DFT results

cubic SiGe7 (space group P-43m) (under biaxial strain of +1.6% in the (111) plane) was studied in PET-OMAD-S (machine-learned potential), where its lowest optical phonon at the zone centre (negative if imaginary) equals 73.72 cm⁻¹. trigonal PbSi4C4Sn (space group P3m1) (under biaxial strain of +2.4% in the (0001) plane, other dimensions fixed) was studied in rSCAN, where its calculated band gap equals 0.00 eV. Within EAM (force field), rhombohedral CoCuAl2 (space group R3m) (under biaxial strain of +2% in the (10-10) plane) is found to have a volume of 14.3 Å³ per atom. Within rev-vdW-DF2, monoclinic CoAl4 (space group C2/m) (under 10 GPa) is found to have a volume of 13.3 Å³ per atom. Within GW (G₀W₀@PBE), 1T-SnSe2 (under uniaxial strain of +2.25% in the [11-20] direction, other dimensions fixed) is found to have a calculated band gap of 0.59 eV. In the lab, unstrained SnSe2 (CdI2 type (C6), P-3m1) shows a band gap of 1.0 eV (indirect). Within DFT-PBEsol, a 2D sheet of Hf2ZrTaSe8 (+1% in-plane uniaxial strain perpendicular to the shortest lattice vector) is found to have a transverse strain in the plane of -0.185 %. Within DFT-r2SCAN, trigonal GaAlN2 (space group P3m1) is found to have a calculated smallest direct gap of 3.379 eV. Within DFT-r2SCAN, Ca2Cd2AlAs (space group P-6) (+1% biaxial strain in the (0001) plane) is found to have a calculated band gap of 0.00 eV. Within rVV10, monoclinic TaNbMo2S8 (space group Pm) (uniaxially strained by -2.4% along [010]) is found to have a volume of 18.9 Å³ per atom. tetragonal Hf2ZrTiS8 (space group P-42m) (under 10 GPa) was studied in DFT-HSE06, where its calculated smallest direct gap equals 1.391 eV. Mg2SnGeN4 (space group Pc) (+1.5% biaxial strain in the (100) plane) was studied in HSE06@PBE, where its calculated band gap equals 2.62 eV. Within r2SCAN+rVV10, α-SnO (space group P4/nmm) is found to have a volume of 17.2 Å³ per atom. In experiments on SnO (P4/nmm), the volume is 18.13 Å³/atom (296 K, diffraction). Within DFT-PBE, ScGa2AlO6 (space group R3) is found to have a calculated smallest direct gap of 3.486 eV. Cr (space group Im-3m) (at 3 GPa) was studied in DFT-PBEsol, where its lattice constant a equals 2.806 Å, its density equals 7.814 g/cm³, its mean distance to the nearest neighbour equals 2.430 Å, its shortest distance from Cr to its first shell of neighbours equals 2.430 Å, its longest distance from Cr to its first shell of neighbours equals 2.430 Å and its change in volume equals -1.029 %. Experimentally, Cr (bcc, Im-3m) at ambient pressure has a = 2.884 Å (X-ray diffraction) and a density of 7.1 g/cm³ (293 K). monoclinic GaAl2N2P (space group P2_1) (uniaxially strained by +1% along [100]) was studied in PET-OMAD-S (machine-learned potential), where its volume equals 13.4 Å³ per atom. Within PET-OMAD-S (machine-learned potential), trigonal TaW2MoN4 (space group P3m1) (under biaxial strain of +1.2% in the (0001) plane) is found to have a volume of 12.1 Å³ per atom. Within DFT-PBE, monoclinic Y2Sc3N5 (space group C2/m) (under uniaxial strain of +3% in the [100] direction, other dimensions fixed) is found to have a calculated band gap of 0.00 eV. Within HSE06@PBE, orthorhombic ZrS2 (space group Pca2_1) (under 7.5 GPa) is found to have a calculated smallest direct gap of 2.168 eV. Within DFT (LDA), monoclinic AlPO4 (space group P2_1) (under biaxial strain of -3% in the (010) plane) is found to have a volume of 12.8 Å³ per atom. Measurements on unstrained AlPO4 (P3121) find a volume of 12.86 Å³/atom (diffraction). Within DFT-PBE, a 2D sheet of WMoO6 (strained -3% along both in-plane axes) (remark: doubtful) is found to have an energy relative to the unstrained cell of 26.63 meV/atom. Within DFT-PBEsol, trigonal Pb3S2Se (space group P-3m1) is found to have a lattice constant a of 4.215 Å, a lattice constant c of 20.67 Å, a density of 7.986 g/cm³ and a mean distance to the nearest neighbour of 2.974 Å. tetragonal IrRu2 (space group I4/mcm) was studied in DFT-PBE, where its density equals 14.35 g/cm³, its mean distance to the nearest neighbour equals 2.384 Å, its lattice constant a equals 5.961 Å, its lattice constant c equals 5.139 Å and its mean distance from the Ru site to its 5 nearest neighbours equals 2.577 Å. Within DFT-PBEsol, cubic NbO (space group Pm-3m) is found to have a Poisson's ratio (Hill average) of 0.246, a longitudinal speed of sound in a polycrystal of 8.069 km/s, a transverse speed of sound in a polycrystal of 4.685 km/s and an elastic Debye temperature of 671.0 K. Experimentally, it has a Debye temperature of 657 K (ordered defect NaCl, calorimetric, extrapolated to 0 K). cubic perovskite SrNbO3 (space group Pm-3m) (under biaxial strain of -1.5% in the (001) plane) was studied in MACE-MPA-0 (machine-learned potential), where its volume equals 13.3 Å³ per atom. Experimentally, unstrained SrNbO3 (Pnma) has a volume of 13.07 Å³/atom (diffraction). Within PET-OMAD-S (machine-learned potential), L12 Ni3Ge (space group Pm-3m) (at 4 GPa) is found to have a volume of 10.7 Å³ per atom. Within PET-MAD-S 1.6 (machine-learned potential), hexagonal YAgGe (space group P-62m) is found to have a bulk modulus of 84 GPa. Within DFT-PBE, monoclinic Sc3Ga2N5 (space group C2/m) (remark: without LO-TO splitting) is found to have a top optical phonon of 591 cm⁻¹. Ge3N4 (space group I-43d) was studied in PBE+D3 (remark: doubtful: it includes the strain energy of another functional's geometry), where its energy relative to the P31c structure equals 39.27 meV/atom. monoclinic CdIn2Se2Te2 (space group C2) was studied in SevenNet-l3i5 (machine-learned potential), where its lowest optical phonon at the zone centre (negative if imaginary) equals 43.42 cm⁻¹. epsilon-MoO3 (uniaxially strained by +1% along [010]) was studied in r2SCAN+rVV10, where its calculated band gap equals 1.97 eV. Experiment gives unstrained MoO3 (Pnma) an optical gap of 3.05 eV (direct edge, optical spectra). SnSb2O6 (space group R3) (R3 order with 50% unlike pairs) was studied in DFT-PBEsol, where its volume equals 15.0 Å³ per atom. Within MACE-MPA-0+D3(BJ) (machine-learned potential), monoclinic CdZnNb2O7 (space group C2) is found to have an energy of formation of -2.20 eV per atom.